{"formula": "Hf2Bi4Cu4O8Se3S", "sg": "Amm2", "xc": "hybrid DFT (HSE06)", "theoretical band gap [eV]": 1.29}
{"formula": "Hf2TiNbN4", "sg": "R3m", "case": "(11-20) surface, 7.8 Å film", "xc": "hybrid DFT (HSE06)", "theoretical band gap [eV]": 0.00}
{"formula": "(100) In2Te surface", "sg": "Cmcm", "case": "8.7 Å film", "xc": "DFT-PBEsol", "theoretical band gap [eV]": 0.00}
{"formula": "(110) AgY5 surface", "sg": "P4/mmm", "case": "10.0 Å film", "xc": "HSEsol", "theoretical band gap [eV]": 0.00}
{"formula": "Cu2Ti", "sg": "Cmcm", "xc": "hybrid DFT (HSE06)", "theoretical band gap [eV]": 0.00}
{"formula": "PbMgSSe", "sg": "C2/m", "xc": "r2SCANh", "theoretical band gap [eV]": 1.67}
{"formula": "CoBaTe2O8", "sg": "C2/m", "xc": "hybrid DFT (HSE06)", "theoretical band gap [eV]": 2.61}
{"formula": "Ni9Pt2Mn", "sg": "P-3m1", "xc": "PBEsol+SOC", "theoretical band gap [eV]": 0.00}
{"formula": "(11-20) Al2MnMo3C2 surface", "sg": "P3m1", "case": "4.4 Å film", "xc": "HISS", "theoretical band gap [eV]": 0.00}
{"formula": "Cs3RbCd4O2Se4", "sg": "P1", "xc": "hybrid DFT (HSE06)", "theoretical band gap [eV]": 2.48}
{"formula": "Ga2Al3P5", "sg": "C2", "case": "(100) surface, 4.3 Å film", "xc": "hybrid DFT (HSE06)", "theoretical band gap [eV]": 1.74}
{"formula": "(110) CuRh4Hf5 surface", "sg": "P4/mmm", "case": "6.9 Å film", "xc": "HISS", "theoretical band gap [eV]": 0.00}
{"formula": "(100) In2SeS surface", "sg": "Pmn21", "case": "10.1 Å film", "xc": "HISS+SOC", "theoretical band gap [eV]": 2.18}
{"formula": "FeP4", "case": "film, in (110) orientation,, about 9 Å thick", "xc": "DFT-PBEsol", "theoretical band gap [eV]": 0.54}
{"formula": "(110) AgSc3Mg4 surface", "sg": "P4/mmm", "case": "7.4 Å film", "xc": "HISS", "theoretical band gap [eV]": 0.00}
{"formula": "MgScNiCu", "sg": "F-43m", "case": "(110) surface, 6.6 Å film", "xc": "r2SCAN+rVV10", "theoretical band gap [eV]": 0.00}
{"formula": "(11-20) GaMg surface", "sg": "P-6m2", "case": "7.9 Å film", "xc": "hybrid DFT (HSE06)", "theoretical band gap [eV]": 0.00}
{"formula": "Hf2PdSi2", "sg": "C2/m", "case": "(100) surface, 8.9 Å film", "xc": "hybrid DFT (HSE06)", "theoretical band gap [eV]": 0.00}
{"formula": "(101) Cu4Ag5 surface", "sg": "I4/mmm", "case": "11.3 Å film", "xc": "hybrid DFT (HSE06)", "theoretical band gap [eV]": 0.00}
{"formula": "(111) RhSr2 surface", "sg": "Fm-3m", "case": "8.3 Å film", "xc": "SCAN+rVV10", "theoretical band gap [eV]": 0.00}
{"formula": "(001) GdP5 surface", "sg": "P21/m", "case": "5.2 Å film", "xc": "DFT-PBEsol", "remark": "doubtful: the cells may differ in a second way, such as a distortion that only some of them made, so their differences needn't come from the stated change", "theoretical band gap [eV]": 0.00}
{"formula": "InNbTaC", "sg": "P-6m2", "xc": "SG4", "theoretical band gap [eV]": 0.00}
{"formula": "GaInSeTe", "sg": "P63mc", "case": "freestanding sheet, 2 layers", "xc": "HSE06+D3", "theoretical band gap [eV]": 1.79}
{"formula": "(100) Sc4GeO8 surface", "sg": "C2/m", "case": "5.0 Å film", "xc": "HSEsol", "theoretical band gap [eV]": 4.25}
{"formula": "Au3In5Sn", "sg": "Imm2", "case": "(010) surface, 13.9 Å film", "xc": "hybrid DFT (HSE06)", "theoretical band gap [eV]": 0.00}
{"formula": "PbMgBr4", "sg": "P2/m", "xc": "TASK", "theoretical band gap [eV]": 4.51}
{"formula": "(110) RuNb2Ta2 surface", "sg": "I4/mmm", "case": "4.5 Å film", "xc": "r2SCAN+rVV10", "theoretical band gap [eV]": 0.00}
{"formula": "scheelite-type ScVO4", "sg": "I41/a", "case": "(001) surface, 10.6 Å film", "experimental value": "bulk ScVO4 (I41/amd): optical gap 3.49 eV (77 K, lowest band of the luminescence excitation spectrum)", "xc": "r2SCAN+D3(BJ)-ATM", "theoretical band gap [eV]": 2.78}
{"formula": "(010) GaFeGe surface", "sg": "Fddd", "case": "6.4 Å film", "xc": "HSE12s", "theoretical band gap [eV]": 0.00}
{"formula": "WPd2Ag", "sg": "P4/mmm", "case": "(110) surface, 5.9 Å film", "xc": "HSE12s", "theoretical band gap [eV]": 0.00}
{"formula": "LiO2", "sg": "Pbca", "case": "(001) surface, 11.0 Å film", "xc": "DFT-PBEsol", "theoretical band gap [eV]": 0.38}
{"formula": "(100) MnAuCs2Br6 surface", "sg": "I4/mmm", "case": "3.9 Å film", "xc": "HISS", "theoretical band gap [eV]": 1.86}